Simulation summary

When B13N2 (R-3m) is measured, the volume is 7.00 Å³/atom (297 K, diffraction).
Task: estimate the rev-vdW-DF2 result for rhombohedral boron subnitride B13N2 (remark: has imaginary modes).
Answer: volume per atom 7 Å^3/atom

Experimentally, TaSi2 (P6422) has a volume of 14.47 Å³/atom (diffraction).
Task: estimate the rev-vdW-DF2 result for C40 tantalum disilicide [P6_422, no. 181].
Answer: volume per atom 15 Å^3/atom

In the lab, Zr5Si3 (P63/mcm) shows a volume of 18.71 Å³/atom (diffraction).
Task: estimate the rev-vdW-DF2 result for Mn5Si3-type Zr5Si3 [P6_3/mcm, no. 193].
Answer: volume per atom 19 Å^3/atom

When Nb2P (Pmma) is measured, the volume is 15.89 Å³/atom (diffraction).
Task: estimate the rev-vdW-DF2 result for Nb2P [Pmma, no. 51].
Answer: volume per atom 16 Å^3/atom

When ZrSi (Cmcm) is measured, the volume is 17.49 Å³/atom (diffraction).
Q: What does rev-vdW-DF2 give for β-zirconium monosilicide?
A: The volume per atom is 18 Å^3/atom.

Task: estimate the rev-vdW-DF2 result for V2P [Pnma].
Answer: volume per atom 13 Å^3/atom

Q: What does rev-vdW-DF2 give for zirconium tetraiodide [C2/c, no. 15] (remark: has imaginary modes)?
A: The volume per atom is 41 Å^3/atom.

Measurements on Ta (Im-3m) find a volume of 18.06 Å³/atom (diffraction).
Q: What does rev-vdW-DF2 give for alpha-tantalum?
A: The volume per atom is 18 Å^3/atom.

In the lab, HfI4 (C2/c) shows a volume of 40.23 Å³/atom (diffraction).
Q: What does rev-vdW-DF2 give for hafnium tetraiodide [C2/c, no. 15] (remark: has imaginary modes)?
A: The volume per atom is 41 Å^3/atom.

Experiment gives Ru2P (Pnma) a volume of 13.09 Å³/atom (diffraction).
Task: estimate the rev-vdW-DF2 result for diruthenium phosphide [Pnma, no. 62] (remark: has imaginary modes).
Answer: volume per atom 13 Å^3/atom

Q: What does rev-vdW-DF2 give for C14 HfAl2 [P63/mmc]?
A: The volume per atom is 17 Å^3/atom.

Measurements on C (P63/mmc) find a volume of 8.82 Å³/atom (diffraction).
Q: What does rev-vdW-DF2 give for graphite (carbon) [P6_3/mmc, no. 194]?
A: The volume per atom is 9 Å^3/atom.